Simulation summary

r²SCAN gives LiTaSiO5 (Pnma) a total magnetic moment per atom of 0.00 μB per atom. r2SCAN+rVV10 gives TiSn5O12 (P2/c) a total magnetic moment per atom of 0.00 μB per atom. rev-vdW-DF2 gives InSe (R-3m) a total magnetic moment per atom of 0.00 μB per atom. r²SCAN predicts that Co2PtGe4As2 (P21/c) (remark: the magnetic order is undecided) has a total magnetic moment per atom of 0.10 μB per atom. r²SCAN predicts that Ba7InV16O40(SeO3)8 (Pmn21) (remark: the magnetic order is undecided) has a total magnetic moment per atom of 0.01 μB per atom. r²SCAN predicts that YbMgHf2S6 (C2/m) has a total magnetic moment per atom of 0.00 μB per atom. r²SCAN gives ThMnSi (Pnma) a total magnetic moment per atom of 0.00 μB per atom. r²SCAN predicts that CuSc3O6 (P-1) has a total magnetic moment per atom of 0.00 μB per atom. r2SCAN+rVV10 predicts that HgAl2SnSe2S4 (P-4) has a total magnetic moment per atom of 0.00 μB per atom. r²SCAN predicts that Hf2GeC (P63/mmc) has a total magnetic moment per atom of 0.00 μB per atom. r2SCAN+rVV10 predicts that MgHfI3Cl3 (R3) has a total magnetic moment per atom of 0.00 μB per atom. r2SCAN+rVV10 predicts that AlSbO3 (P6322) has a total magnetic moment per atom of 0.00 μB per atom. r²SCAN predicts that SrSn5As4 (P2/m) has a total magnetic moment per atom of 0.00 μB per atom. r²SCAN gives Y8AuSc7O16(O2)8 (Cm) a total magnetic moment per atom of 0.00 μB per atom. r2SCAN+U gives rutile (TiO2) a total magnetic moment per atom of 0.00 μB per atom. r²SCAN predicts that Heusler Ni2MnSn (Fm-3m) has a total magnetic moment per atom of 1.11 μB per atom. Experimentally, it has a saturation moment per atom of 1.012 μB (saturation magnetisation). r²SCAN gives BaLa3SbTe3 (P4/mmm) a total magnetic moment per atom of 0.00 μB per atom. r²SCAN predicts that CsBaCaH3S (I4mm) has a total magnetic moment per atom of 0.00 μB per atom. GGA-PBEsol predicts that PtReN2 (P63/mmc) has a total magnetic moment per atom of 0.00 μB per atom. HSE predicts that GaCr3O6 (I41/amd) has a total magnetic moment per atom of 0.00 μB per atom. r²SCAN predicts that B-Nb2O5 (C2/c) has a total magnetic moment per atom of 0.00 μB per atom. r²SCAN gives Tl2InCr2NbSe8 (C2/m) a total magnetic moment per atom of 0.00 μB per atom. r²SCAN predicts that Ir2Pt2Cu (P-3m1) has a total magnetic moment per atom of 0.00 μB per atom. r²SCAN predicts that Cs6Rb8Si4Te3F24 (R-3m) has a total magnetic moment per atom of 0.00 μB per atom. r²SCAN predicts that Ru3Nb4O14 (P42/mnm) (remark: the magnetic order is undecided) has a total magnetic moment per atom of 0.10 μB per atom. r²SCAN gives LaBi2Cu3O3S3 (Pmmn) a total magnetic moment per atom of 0.00 μB per atom. r²SCAN predicts that NbCoCuIn (F-43m) has a total magnetic moment per atom of 0.00 μB per atom. r2SCAN+U predicts that CaNiVO5 (C2/c) has a total magnetic moment per atom of 0.00 μB per atom. r2SCAN+U gives La8CuNi3O16 (C2/m) (remark: the magnetic order is undecided) a total magnetic moment per atom of 0.04 μB per atom. r2SCAN+U+rVV10 gives Ni(N2)(NO3)2 (Pc) (remark: the magnetic order is undecided) a total magnetic moment per atom of 0.18 μB per atom. rev-vdW-DF2 predicts that MgAsTe2Br (R-3m) has a total magnetic moment per atom of 0.00 μB per atom. r²SCAN predicts that MgAu2 (I4/mmm) has a total magnetic moment per atom of 0.00 μB per atom.